Calculated properties

Task: estimate the DFT (r2SCAN) result for HT-TiPtGe.
Answer: lattice constant a 6.405 Å, lattice constant b 3.880 Å, lattice constant c 7.515 Å, density 11.22 g/cm³, mean distance to the nearest neighbour 2.516 Å and shortest distance between two atoms 2.445 Å
Experimentally, TiPtGe (Pnma) has a = 6.371, b = 3.857, c = 7.537 Å (quoted from experiment, on the paper's own axes).

Task: estimate the DFT (r2SCAN) result for a (001)-oriented Ti₃Ga₂N surface in P4₁32 (8.5 Å thick film).
Answer: work function 3.78 eV

Task: estimate the hybrid DFT (HSE06) result for a (110)-oriented NbPdZn₂ surface in P4/mmm (8.1 Å thick film).
Answer: work function 4.33 eV

Task: estimate the optB88-vdW result for N-site B (next to 3 Hf and 3 Nb) in HfNbN₂ in P6̄m2 (1 out of 24).
Answer: density of states within about 0.4 eV of the Fermi level 0.294 states/eV per atom

Q: What does hybrid DFT (HSE06) give for a (110)-oriented TiPdSi surface in Pnma (4.8 Å thick film)?
A: The work function is 4.39 eV.

Task: estimate the hybrid DFT (HSE06) result for a neutral S antisite on the Te site (site 3 of 4) in Sn₃Ge₄S₃Te₄ in Cm (42-atom simulation cell).
Answer: computed widest gap near the Fermi level 0.683 eV and computed gap between filled and empty levels 0.683 eV

Q: What does rVV10 give for a sheet of ScTeI in Pmmn (2 layers) (remark: doubtful)?
A: The electron effective mass is 1.13 m_e.

Q: What does GFN1-xTB (tight binding) give for a neutral vacancy on the O sublattice (site 5 of 8) in Ti₃SiO₈ in Cm (36-atom simulation cell)?
A: The computed widest gap near the Fermi level is 1.390 eV and the computed gap between filled and empty levels is 0.545 eV.

Q: What does DFT-PBEsol give for vacancy-ordered double perovskite Rb2SnCl6 in Fm-3m?
A: The lattice constant a is 10.09 Å.
In the lab, Rb2SnCl6 (Fm-3m) shows a = 10.12 Å (K2PtCl6 type (J11)).

Task: estimate the hybrid DFT (HSE06) result for AgCd₂GaS₄ in I4̄2m.
Answer: formation energy -0.72 eV/atom

Task: estimate the SG4 result for a neutral vacancy on the Ga sublattice (4-fold site) in La₂Ir₄CuGa₃ in P4̄m2 (30-atom simulation cell).
Answer: density of states within about 0.4 eV of the Fermi level 0.531 states/eV per atom

Task: estimate the DFT-PBEsol result for Cs2NiBi2 in Cmcm (remark: doubtful: the gap is so narrow that the bands may be crossed or inverted).
Answer: computed band gap 0.07 eV

Task: estimate the DFT (LDA) result for Cd-site Ga (next to 3 S and 1 Se) in Cd₂Zn₃SSe₄ in R3m (1 out of 8) (remark: doubtful: it includes the strain energy of another functional's geometry).
Answer: substitution energy 0.74 eV

Task: estimate the rev-vdW-DF2 result for a neutral Mo antisite on the W site (next to 6 Se) in W₃MoSSe₇ in Cm (24-atom simulation cell).
Answer: computed widest gap near the Fermi level 0.860 eV and computed gap between filled and empty levels 0.860 eV

Task: estimate the hybrid DFT (HSE06) result for MgAg₂SiS₄ in I4̄2m.
Answer: volume 21.9 Å³/atom

Q: What does DFT (r2SCAN) give for a (100)-oriented D0a NbPt₃ surface (4.6 Å thick film)?
A: The work function is 5.31 eV.

Task: estimate the hybrid DFT (HSE06) result for Mo-site Au (11-fold site) in Mo₃Al₈ in C2/m (1 out of 9).
Answer: density of states within about 0.4 eV of the Fermi level 0.179 states/eV per atom

Task: estimate the r2SCAN+rVV10 result for Mo-site vanadium in SrMoO₄ in P2₁/c (1 out of 4).
Answer: substitution energy 0.97 eV

Task: estimate the HSE12s result for a (101̄0)-oriented Mg₂NiSi surface in P6₃/mmc (7.1 Å thick film).
Answer: density of states within about 0.4 eV of the Fermi level 0.331 states/eV per atom

Q: What does hybrid DFT (HSE06) give for Cu-site Ru in Sr₂CuO₃ in Immm (1 out of 5)?
A: The density of states within about 0.4 eV of the Fermi level is 0.051 states/eV per atom, the spin polarisation near the Fermi level is -11.61 %, the net spin moment of the cell is 4 μB and the largest spin moment on one atom is 1.867 μB.

Task: estimate the SevenNet-0 (machine-learned potential) result for La₃AuS₆ in P1̄.
Answer: volume 26.0 Å³/atom

Q: What does DFT (LDA) give for a (001)-oriented SrCaInN surface in Cmcm (4.9 Å thick film) (remark: doubtful)?
A: The density of states within about 0.2 eV of the Fermi level is 0.400 states/eV per atom.

Task: estimate the DFT (r2SCAN) result for a (100)-oriented CaRhSiN surface in P4/nmm (7.7 Å thick film).
Answer: mean distance to the nearest neighbour 2.006 Å, distance between the film's outermost nuclei 6.003 Å and shortest distance between two atoms 1.657 Å

Q: What does DFT (LDA) give for Y5InAl4 in P4/mmm?
A: The density of states within about 0.2 eV of the Fermi level is 0.392 states/eV per atom.